First-principles data

r²SCAN predicts that trigonal MnBaP2Se8 in P-3 has an a-axis length of 6.232 Å and a c of 9.037 Å.
r²SCAN gives Mg on the Cd site in tetragonal CdAs2 in I4_122 (1 in 8) a calculated maximum gap around the Fermi energy of 0.757 eV and a calculated highest occupied to lowest unoccupied eigenvalue gap of 0.757 eV. In the lab, undoped CdAs2 (I4122) shows a band gap of 1.0 eV (298 K).
MACE-MPA-0 (machine-learned potential) predicts that a (101)-oriented surface of tetragonal Y2Ba3O6 in I4/mmm (4.3 Å film) has a specific surface energy of 0.56 J m-2.
DFT-LDA gives Si substituting for In (site 2 of 2) in In4AlSb5 in F222 (1 in 12) (remark: doubtful: it includes the strain energy of another functional's geometry) a ΔE_sub of 1.34 eV.
r²SCAN predicts that Sb substituting for Fe in FeGe2 in I4/mcm (1 in 8) has a ΔE_sub of 2.81 eV.
SOGGA predicts that a (10-10)-oriented surface of trigonal Ga2Ni2ScLa in P-3m1 (11.0 Å film) has a workfunction of 4.28 eV.
MS0 predicts that tetragonal ZnPd4Ti4 in I4/mmm has a density of electronic states g(E) within roughly 0.2 eV on either side of the Fermi level of 0.783 states/eV per atom.
GGA-PBEsol predicts that a neutral Hg-on-Ba antisite in tetragonal CuBa2HgO4 in P4/mmm (32-atom cell, from the pure elements) has an E_f of 6.25 eV.
GGA-PBEsol predicts that the (100) surface of Zr2VN2 in C2/m (9.0 Å film) has a calculated energy gap of 0.00 eV.
BEEF-vdW gives a (001)-oriented surface of tetragonal CuZrGe in P4/nmm (6.7 Å film) (remark: doubtful: it includes the strain energy of another functional's geometry) a specific surface energy of 1.96 J m-2.
GGA-PBEsol predicts that a neutral Mg-on-Ga antisite (9-fold site) in BaMg6Ga4 in P-6m2 (33-atom cell, from the pure elements) has an E_f of 1.43 eV.
PET-OMAD-S (machine-learned potential) predicts that cubic IrPTe in P2_13 (remark: without LO-TO splitting) has a maximum zone-center phonon frequency (no LO-TO splitting) of 371 1/cm.
vdW-DF2 gives hexagonal GaZr3Hf3Sb2 in P-62m a cell volume per atom of 23.1 Å³ per atom.
HSE gives hexagonal Mo3Zn2O8 in P6_3mc (remark: doubtful: this method may have relaxed the cell to another structure than the given one) a calculated maximum gap around the Fermi energy of 1.725 eV and a calculated highest occupied to lowest unoccupied eigenvalue gap of 1.725 eV. Experimentally, Mo3Zn2O8 (P63mc) has a band gap of 1.55 eV (single crystal, photoelectrochemical photocurrent spectrum).
vdW-DF predicts that a (101)-oriented slab of Al4Cr (about 12 Å thick ({215} on the underlying tetragonal axes), with Au for the outermost Al) has a magnetic moment per atom of 0.35 μ_B/atom.
r²SCAN gives Zn on the Bi site in eulytine (Bi4Si3O12) (1 in 8) a ΔE_sub of 2.31 eV.
GGA-PBEsol predicts that cubic Fe13Si3 in Pm-3m has an a-axis length of 5.541 Å.
TASK predicts that rhombohedral PtS2 in R-3m has a calculated minimum direct band gap of 1.588 eV.
HSE gives a neutral Mg-on-Zn antisite (site 1 of 3) in trigonal ordered Mg0.125Zn0.875S in P3m1 (32-atom cell) a calculated maximum gap around the Fermi energy of 3.628 eV and a calculated highest occupied to lowest unoccupied eigenvalue gap of 3.628 eV.
PBEsol+DMFT gives Rb2Co2NiS4 in Fmmm a maximum long-time d-shell magnetic moment in the paramagnetic phase of 1.105 μ_B and a max. instantaneous d moment of 1.551 μ_B.
DFT-LDA predicts that the neutral N interstitial in tetragonal Ti3Si2 in P4/mbm (30-atom cell) has a density of electronic states g(E) within roughly 0.4 eV on either side of the Fermi level of 0.651 states/eV per atom.
HSE gives the neutral He interstitial in hexagonal CuKTe in P6_3/mmc (24-atom cell) a calculated maximum gap around the Fermi energy of 1.720 eV and a calculated highest occupied to lowest unoccupied eigenvalue gap of 1.720 eV.
HSE gives a (100)-oriented surface of orthorhombic CuNiSc in Cmcm (7.9 Å film) a density of electronic states g(E) within roughly 0.2 eV on either side of the Fermi level of 0.430 states/eV per atom.
r²SCAN gives the (11-20) surface of RbCdIrCl6 in P312 (6.5 Å film) an ionization energy of 6.51 eV.
HSE12 predicts that an isolated sheet of monoclinic SnHfS4 in P2_1/m (2 layers) has an ionization energy of 7.42 eV.
r²SCAN gives a (100)-oriented surface of tetragonal RhRuCaC2 in I-4m2 (3.7 Å film) a density of electronic states g(E) within roughly 0.2 eV on either side of the Fermi level of 0.307 states/eV per atom.
HSE predicts that a (110)-oriented surface of tetragonal AuPdZr4 in P4/mmm (9.3 Å film) (remark: doubtful: it includes the strain energy of another functional's geometry) has a specific surface energy of 1.86 J m-2.
OFR2 predicts that tetragonal Zn2Ni3Ti in P4/mmm (remark: doubtful: it includes the strain energy of another functional's geometry) has a heat of formation of -0.30 eV atom⁻¹.
HSE gives alpha-cristobalite SiO2 a calculated minimum direct band gap of 7.421 eV. In experiments on SiO2 (P42/mnm), the optical gap is 8.75 eV (single crystal, 290 K, optical absorption threshold).
r²SCAN gives the neutral As vacancy (next to 6 Fe and 3 Ni) in trigonal NiFeAs in P31m (27-atom cell) (remark: not the ground state) a density of electronic states g(E) within roughly 0.4 eV on either side of the Fermi level of 0.595 states/eV per atom, a spin polarization near E_F of -26.02 %, a net magnetic moment of the simulation cell (spin only) of 26.57 μ_B and a largest local spin magnetic moment μ_spin of 3.066 μ_B.
r2SCAN+rVV10 gives Pb substituting for In (site 3 of 3) in InAlPSb in Pmm2 (1 in 6) a calculated highest occupied to lowest unoccupied eigenvalue gap of 0.000 eV.
WC gives orthorhombic SnTiS4 in Imma a calculated energy gap of 0.00 eV.